DFT results

Y$_{2}$Mo$_{3}$Si$_{4}$ [#14] by DFT-r2SCAN -> enthalpy of formation -0.69 eV per atom
PHF$_{2}$ [#8] by r2SCAN+D4 -> crystallographic density D$_{x}$ 1.94 g/cm^3
potassium chlorate (KClO$_{3}$) [#198] by DFT-PBE -> volume per atom 19.9 Å³/atom [experiment: KClO3 (P21/m): volume 17.05 Å³/atom (diffraction)]
iron tetrafluoride (FeF$_{4}$) [#65] by DFT-r2SCAN -> volume per atom 13.1 Å³/atom
kieserite (MgSO$_{4}$·H$_{2}$O) by r2SCAN+rVV10 -> volume per atom 9.7 Å³/atom [experiment: volume 9.89 Å³/atom (diffraction)]
Yb$_{2}$(BO$_{3}$)F [#38] by DFT-r2SCAN -> maximum on-site magnetic moment 0.06 μB, spontaneous magnetization 0.01 T, magnitude of the spin polarisation P at the Fermi energy 66 %
NiCoFeO4 [Imma] by r2SCAN+U -> magnitude of the spin polarisation P at the Fermi energy 100 %, energy gain of the FM state over the most stable alternative spin configuration -222 meV per magnetic atom
LiMgPtSn [#216] by DFT-r2SCAN -> upper d-band edge (occupied states) -2.08 eV
tetragonal Na3SbS4 [P-421c] by an optimally tuned hybrid (PBE-based, with a spin-orbit correction) -> offset of the lowest direct gap above the band gap, calculated with the optimally tuned hybrid 0.00 eV
RbI2Cl [P4/mmm] by rev-vdW-DF2 -> crystallographic density D$_{x}$ 3.38 g/cm^3, energy relative to the most stable decomposition products 82 meV per atom
LaPt$_{3}$Cu$_{2}$ [#191] by DFT-r2SCAN -> enthalpy of formation -0.75 eV per atom
RbCoCl$_{4}$ [#88] by r2SCAN+U (remark: the magnetic order is undecided) -> net magnetization 0.00 μ_B/atom
CaBeSi [#194] by DFT-r2SCAN -> crystallographic density D$_{x}$ 2.25 g/cm^3, energy relative to the most stable decomposition products 27 meV per atom, cohesive energy 3.91 eV per atom, density of states at the Fermi level 0.21 per eV per atom
rhombohedral barium titanate by derived from the RPA on formation and cohesion (on PBEsol's orbitals) -> formation energy per oxygen atom in the random phase approximation -5.55 eV
Cs$_{2}$CdPdCl$_{6}$ [#139] by DD-r2SCANH with spin-orbit coupling -> computed band gap E$_{g}$ 2.45 eV
LuY$_{2}$H$_{6}$ [#129] by DFT-r2SCAN -> crystallographic density D$_{x}$ 5.88 g/cm^3, energy relative to the most stable decomposition products 4 meV per atom, cohesive energy 3.74 eV per atom, density of states at the Fermi level 0.21 per eV per atom
K$_{2}$CdSnS$_{4}$ [#121] by HSEsol -> net magnetization 0.00 μ_B/atom
K$_{3}$Cu$_{3}$MnF$_{12}$ [#15] by DFT-HSE06 -> computed minimum direct band gap 3.82 eV, crystallographic density D$_{x}$ 3.66 g/cm^3
LiFePdF$_{6}$ [#113] by r2SCAN+U -> crystallographic density D$_{x}$ 4.35 g/cm^3, energy relative to the most stable decomposition products 29 meV per atom
KPtBi [#198] by DFT-r2SCAN -> net magnetization 0.00 μ_B/atom
AgHgSBr [#10] by DFT-HSE06 -> computed minimum direct band gap 2.29 eV
Rb3NiSbO5 [C2/c] by the learned potential PET-OMATPES, at its own relaxed structure and not DFT's -> volume after relaxation with a machine learning potential 19.02 Å³/atom, E$_{f}$ (MLIP energies, MLIP-relaxed geometries) -1.500 eV per atom, machine-learned force field energy above the hull of competing phases at MLFF-optimised geometries 109 meV per atom
ErRh2Cd [Fm-3m], element: H by DFT-r2SCAN -> mean binding energy of the H atoms taken up on filling 0.34 eV
LiCaAs [#189] by DFT-r2SCAN -> volume per atom 20.9 Å³/atom